First-principles data

CoPdNi$_2$ (R3m), biaxially strained by +2.4% in the (0001) plane by LDA+SOC -> net spin moment 0.84 Bohr magnetons per atom
TiO$_2$ (Pna2$_1$), [010] axis strained uniaxially by -1% by GFN1-xTB (tight binding) -> calculated smallest valence-to-conduction band gap at the same k-point 3.162 eV; vs measured: unstrained TiO2 (anatase, I41/amd): smallest direct gap 3.5 eV
Ni$_4$MnGe$_3$ (Im$\bar{3}$m) by PBEsol (remark: not the ground state) -> net spin moment 0.48 Bohr magnetons per atom
BaZrS3 (Pm-3m) by LDA -> calculated smallest valence-to-conduction band gap at the same k-point 0.638 eV; vs measured: BaZrS3 (Pnma): band gap 1.94 eV (powder)
AuCrO2 (P63/mmc) by HSE06 (remark: not the ground state) -> frequency of the lowest Γ-point optical mode (negative values denote imaginary frequencies) 58.72 cm^-1
Sc$_3$As$_2$S (Immm), under 20 GPa by r2SCAN (remark: without LO-TO splitting) -> ω$_{max}$(Γ) 377 cm^-1
BaLuO$_6$Cl (P312) by PBEsol -> frequency of the lowest Γ-point optical mode (negative values denote imaginary frequencies) -43.19 cm^-1
KNaTeBr2Cl4 (C2) by PBEsol -> ΔH$_f$ -1.20 eV atom⁻¹
Sr$_3$CaSO$_3$ (Pm$\bar{3}$m) by r2SCAN -> V/N 19.6 Å³/atom
SrPbLaTaO$_6$ (Cm) by HSE06+BSE (remark: doubtful) -> lowest direct exciton binding energy 0.521 eV, E$_{opt}$ (first bright exciton) 4.107 eV, RI at 589 nm (incl. excitons) 2.379
cubic TiS$_2$, sheared by +2.25% between the [110] and [001] axes by PBEsol (remark: without LO-TO splitting) -> ω$_{max}$(Γ) 380 cm^-1
Sr$_2$Al$_3$Ga$_5$S$_{14}$ (P1) by r2SCAN -> V/N 24.5 Å³/atom
AgMg$_2$AlTe$_4$ (I$\bar{4}$2m), under 1.5 GPa by HSE06 (remark: without LO-TO splitting) -> ω$_{max}$(Γ) 322 cm^-1
Cu$_2$ZnY$_2$Se$_5$ (Cm) by MACE-MPA-0 (machine-learned potential) (remark: without LO-TO splitting) -> ω$_{max}$(Γ) 235 cm^-1
La$_2$Lu$_2$S$_4$TeSe (C2) by r2SCAN -> ΔH$_f$ -2.23 eV atom⁻¹
Zr$_2$CdZn$_6$ (P6/mmm) by PBEsol -> frequency of the lowest Γ-point optical mode (negative values denote imaginary frequencies) 80.51 cm^-1
Sc$_2$Zn (I4/mmm) by LDA -> frequency of the lowest Γ-point optical mode (negative values denote imaginary frequencies) 165.0 cm^-1
Cu$_2$GeSiAs$_4$ (I$\bar{4}$2m) by HSE06 -> DOS within ~0.2 eV of E$_F$ 0.246 states/eV per atom
CaHfCu2 (P4/mmm) by WC -> ΔH$_f$ -0.08 eV atom⁻¹
LaCu$_2$Si$_3$ (P6/mmm) by HSE06 -> elastic modulus C$_{33}$ 226.6 GPa, elastic modulus C$_{44}$ 44.53 GPa, ν (Hill average) 0.307, longitudinal sound velocity v$_l$ (polycrystalline) 5.369 km/s, transverse wave speed c$_T$ in a polycrystalline solid 2.835 km/s, Debye temperature Θ$_D$ from the average sound velocity 372.6 K
BaSrSe2O6 (R-3), +0.5% uniaxial strain along [1-100] by PBEsol -> static relative permittivity 11.4
MgHf2Au3 (P4/mmm) by HSE06 -> V/N 18.9 Å³/atom
CdAs$_2$O$_6$ (P$\bar{3}$1m) by PET-OMat-S (machine-learned potential) -> mean κ$_{lat}$ (T = 300 K) 8.797 W/(m·K), lattice thermal conductivity perpendicular to the c axis at 300 K 11.03 W/(m·K), lattice thermal conductivity parallel to c (300 K) 4.325 W/(m·K), orientation-averaged phonon thermal conductivity at 300 K for isotopically pure material 8.899 W/(m·K)
Ir$_2$PtNi (I$\bar{4}$m2), lattice fixed to that of Ir$_2$CoNi by r2SCAN -> net spin moment 0.13 Bohr magnetons per atom